* Co3Ti2Si4 [P-3m1]: MACE-MPA-0 (machine-learned potential) volume 14.0 Å³/atom
* Heusler Co2FeGe [Fm-3m]: DFT-PBE volume 11.8 Å³/atom
* nickel fluosilicate [P4/mmm]: DFT (LDA) volume 13.5 Å³/atom
* CaMg14Nb [P-6m2], +0.8% biaxial strain in the (0001) plane: r2SCAN+D3(BJ) volume 22.7 Å³/atom
* SrTiO3 [Amm2], at 6 GPa: DFT-PBEsol volume 11.5 Å³/atom; vs measured: SrTiO3 (Pm-3m) at ambient pressure: volume = 11.85 Å³/atom (diffraction)
* cubic strontium hafnium oxide [Pm-3m]: SevenNet-0 (machine-learned potential) volume 14.2 Å³/atom
* AgNi2Al [P3m1]: EAM (force field) volume 14.2 Å³/atom
* PbZnSe2 [R-3m]: PBE+SOC volume 24.7 Å³/atom
* TiGe [F-43m]: DFT-r2SCAN volume 24.7 Å³/atom
* simple cubic germanium: DFT-r2SCAN volume 19.2 Å³/atom; vs measured: Ge (Fd-3m): volume = 22.63 Å³/atom (diffraction)
* cubic monostrontium ruthenate [Pm-3m]: DFT-PBE (remark: not the ground state) volume 12.5 Å³/atom; vs measured: SrRuO3 (Pnma): volume = 12.08 Å³/atom (diffraction)
* HfTaPtZn [P4mm]: DFT-r2SCAN volume 17.1 Å³/atom
* CdSnPAs [R3m], uniaxial [0001] strain of -1.6%: PET-OMat-S (machine-learned potential) volume 28.1 Å³/atom
* BaFCl [P4/nmm], +1.5% biaxial strain in the (001) plane: MACE-MPA-0+D3(BJ) (machine-learned potential) volume 23.9 Å³/atom; vs measured: unstrained BaFCl (P4/nmm): volume = 23.56 Å³/atom (diffraction)
* BaCaF2Cl2 [P4mm], uniaxial [001] strain of -0.8%: DFT (LDA) volume 18.7 Å³/atom
* Nd4Fe16B3C [P-6m2]: DFT-PBE volume 13.3 Å³/atom
* SrAl2TiO6 [R32]: SevenNet-0+D3(BJ) (machine-learned potential) volume 10.2 Å³/atom
* PtNi3SiGe3 [Pm], ε_biax = -1.6% in the (001) plane: DFT-PBE volume 14.1 Å³/atom
* Ta2NbTiN4 [P3m1]: PET-OMat-S (machine-learned potential) volume 10.5 Å³/atom
* MoNbS4 [Cmmm]: DFT-PBEsol volume 18.8 Å³/atom
* InGa6AlN8 [Pm], +1% biaxial strain in the (010) plane: DFT-PBEsol volume 11.9 Å³/atom
* NbW2MoSe8 [Pmm2]: r2SCAN+D3(BJ) volume 20.8 Å³/atom
* NaBr2F [P4/mmm], 0.5 GPa: DFT (LDA) volume 21.4 Å³/atom
* aluminium [Fm-3m]: PET-MAD-S 1.6 (machine-learned potential) volume 15.9 Å³/atom; vs measured: volume = 16.60 Å³/atom (diffraction)
* HfSSe [P3m1]: PBE+D3(BJ) volume 22.9 Å³/atom
* Sb [P63/mmc]: DFT-PBE volume 27.3 Å³/atom; vs measured: volume = 25.11 Å³/atom (diffraction)
* Si7Ge3Sn4 [Imm2], uniaxial [010] strain of +0.5%: DFT-PBEsol volume 24.4 Å³/atom
* pyrite-type palladium diselenide, ε_biax = -0.8% in the (111) plane: PET-MAD-S 1.6 (machine-learned potential) volume 20.3 Å³/atom; vs measured: unstrained PdSe2 (Pbca): volume = 21.20 Å³/atom (diffraction)
* In4GaPSb4 [Cm]: PET-MAD-S 1.6+D3(BJ) (machine-learned potential) volume 31.2 Å³/atom
* Ga2TiO5 [C2/c], uniaxial [010] strain of +0.8%: PET-MAD-S 1.6 (machine-learned potential) volume 10.2 Å³/atom
* iron triantimonide skutterudite: DFT-PBEsol volume 23.1 Å³/atom
* CdZnSe2 [Cm]: MACE-MPA-0 (machine-learned potential) volume 26.9 Å³/atom